orthorhombic barium monosilicide in Cmcm, orthorhombic by PBEsol (remark: doubtful) → electron-phonon coupling constant λ 0.211, electrons' mean free path at 300 K 8.464 nm
hexagonal molybdenum monophosphide, +0.75% [1-100] uniaxial strain by PBEsol → electron-phonon coupling constant λ 0.266, electrons' mean free path at 300 K 11.09 nm
B1 tantalum(IV) carbide, at p = 10 GPa by r2SCAN → electron-phonon coupling constant λ 0.869, electrons' mean free path at 300 K 4.300 nm; vs experimental value: TaC (Fm-3m) at ambient pressure: electron–phonon coupling constant 0.62
fluorite-type cobalt disilicide in Fm-3m, cubic, at p = 15 GPa by r2SCAN → electron-phonon coupling constant λ 0.348, electrons' mean free path at 300 K 13.19 nm
AlCu3 in P-6m2 by PBEsol (remark: doubtful) → electron-phonon coupling constant λ 0.166
aluminium, at p = 20 GPa by r2SCAN → electron-phonon coupling constant λ 0.209, electrons' mean free path at 300 K 57.39 nm; vs experimental value: Al (Fm-3m) at ambient pressure: electron–phonon coupling constant 0.4 (approximate)
elemental gallium-I by PBEsol → electron-phonon coupling constant λ 0.425, electrons' mean free path at 300 K 13.10 nm; vs experimental value: electron–phonon coupling constant 0.4
B2 ScCd in Pm-3m by r2SCAN → electron-phonon coupling constant λ 0.245, electrons' mean free path at 300 K 6.742 nm
palladium by r2SCAN → electron-phonon coupling constant λ 0.394, electrons' mean free path at 300 K 7.827 nm
cubic lanthanum monoselenide in Fm-3m, cubic, in the LaS lattice by r2SCAN → electron-phonon coupling constant λ 0.400, electrons' mean free path at 300 K 7.654 nm; vs experimental value: unstrained LaSe (Fm-3m): electron–phonon coupling constant 0.42 (by McMillan's formula, quoted in Table S2 with specific-heat data)
AuCu3-type YIn3 in Pm-3m by PBEsol → electron-phonon coupling constant λ 0.475, electrons' mean free path at 300 K 9.582 nm
L12 TiPd3 by PBEsol → electron-phonon coupling constant λ 0.067, electrons' mean free path at 300 K 43.47 nm